First-principles data

ordered Y2Co2In0.5Ga0.5 (space group C2) (NM calculation) was studied in GGA-PBEsol, where its volume equals 18 Å³/atom.
Within r2SCAN meta-GGA, Mg3CdZn3O7 (space group R3m) (under biaxial strain of +1.2% in the (0001) plane) is found to have an electron effective mass of 0.29 m_e.
RbSeO2F (space group P21/m) was studied in r2SCAN meta-GGA (remark: doubtful), where its electron effective mass equals 1.16 m_e.
Ga2S3 (space group I41md) was studied in mBJ, where its hole mass (harmonic mean over directions) equals 0.916 m_e.
Within r2SCAN+rVV10, NiWP2 (space group P63/mmc) is found to have a formation energy of -0.5 eV/atom.
Within vdW-DF-cx, ScAsO4 (space group P21/c) is found to have a hole mass (harmonic mean over directions) of 2.053 m_e.
Sn2H2Cl4 (space group P21/c) (under 1 GPa pressure) was studied in GLLB-SC, where its hole mass (harmonic mean over directions) equals 1.646 m_e.
In experiments on GeS (Pnma) at ambient pressure, the volume is 20.48 Å³/atom (diffraction). Within vdW-DF-cx, GeS (space group Imma) (under 1.5 GPa pressure) is found to have a volume of 25 Å³/atom.